1. 15R-carborundum (space group R3m, No. 160): PET-MAD-S 1.6+D3(BJ) (machine-learned potential) ΔHf -0.36 eV per atom; vs measured: formation enthalpy = -65.6 kJ/mol (15R, 298 K)
2. W4Nb (space group R-3m, No. 166): r²SCAN (remark: without LO-TO splitting) maximum zone-center phonon frequency (no LO-TO splitting) 255 1/cm
3. B19 MoPt: r²SCAN ΔHf -0.35 eV per atom
4. NiRhAl2 (space group P4/mmm, No. 123): GGA-PBE density of electronic states g(E) within roughly 0.2 eV on either side of the Fermi level 0.504 states/eV per atom, average electron speed at the Fermi level 5.284 10⁵ m/s
5. α-yttrium dicarbide, -1% uniaxial deformation along [001]: GGA-PBEsol bulk resistivity at room temperature 12.6 micro-ohm cm; vs measured: unstrained YC2 (I4/mmm): resistivity = 88.7 μΩ cm (293 K)
6. Li2CaGeO4 (space group I-42m), +4.5% biaxial strain in the (001) plane: PBEsol+D3 computed min. direct gap 4.071 eV
7. Ga2NP (space group R3m): GGA-PBEsol density of electronic states g(E) within roughly 0.2 eV on either side of the Fermi level 0.079 states/eV per atom, VRH shear modulus G 56.89 GPa, Young's modulus (Voigt–Reuss–Hill average) 145.8 GPa, c11 185.7 GPa, c12 73.19 GPa, c13 60.02 GPa
8. monoclinic zirconium(IV) oxide (space group P21/c, No. 14): PET-OMAD-S (machine-learned potential) bulk modulus K 157 GPa; vs measured: bulk modulus = 210 GPa (ZrO2 type, 7-coordinated)
9. beryllium (space group P63/mmc, No. 194), at a pressure of 3 GPa: GGA-PBEsol ΔV/V0 -2.300 %
10. MgO (space group Fm-3m), +1.5% shear strain between [110] and [001]: PBEsol on HSE06 bands + SOC electron mobility (directional average, 300 K) 297.7 cm2/V·s; vs measured: unstrained MgO (rocksalt, Fm-3m): electron mobility = 10 cm²/(V s) (300 K, Hall mobility)
11. MgHg (space group Pm-3m): GGA-PBEsol c44 25.16 GPa, Poisson's ratio (Hill) 0.382, longitudinal acoustic velocity (polycrystalline average) 2.862 km s⁻¹, transverse acoustic velocity vT in polycrystalline form 1.250 km s⁻¹, Debye temperature (elastic) 154.0 K
12. AlMoC2 (space group P-6m2), on the lattice of AlNbC2: GGA-PBEsol ρab (phonon-limited, 300 K) 19.40 micro-ohm cm, c-axis electron-phonon resistivity at 300 K 36.52 micro-ohm cm, electronic mean free path at T = 300 K 8.353 nm
13. B2 RuGa (space group Pm-3m), +1% biaxial strain in the (110) plane: GGA-PBEsol V/N 13.5 Å^3/atom; vs measured: unstrained RuGa (Pm-3m): volume = 13.64 Å³/atom (diffraction)
14. ordered AlSb0.75As0.25 (space group P-43m, No. 215): LDA calculated Vickers hardness (empirical relation) 4.923 GPa, longitudinal acoustic velocity (polycrystalline average) 4.950 km s⁻¹, transverse acoustic velocity vT in polycrystalline form 2.773 km s⁻¹, Debye temperature (elastic) 306.9 K
15. ordered Zn0.75Cd0.25S (space group P-43m, No. 215): GGA-PBEsol VRH shear modulus G 28.41 GPa, Young's modulus (Voigt–Reuss–Hill average) 75.66 GPa, maximum zone-centre vibrational frequency of the computational cell 320.4 1/cm, mixing enthalpy with respect to F-43m ZnS and F-43m CdS 15.13 meV/atom, Poisson's ratio (Hill) 0.331, longitudinal acoustic velocity (polycrystalline average) 5.043 km s⁻¹
16. rock-salt titanium(III) nitride (space group Fm-3m, No. 225), at a pressure of 1.5 GPa: r²SCAN density of electronic states g(E) within roughly 0.2 eV on either side of the Fermi level 0.406 states/eV per atom, average electron speed at the Fermi level 7.308 10⁵ m/s, directionally averaged bare plasma frequency 7.897 eV, ρ × λ (directional average) 5.986 10⁻¹⁶ Ω m²; vs measured: TiN (Fm-3m) at ambient pressure: plasma energy = 7 eV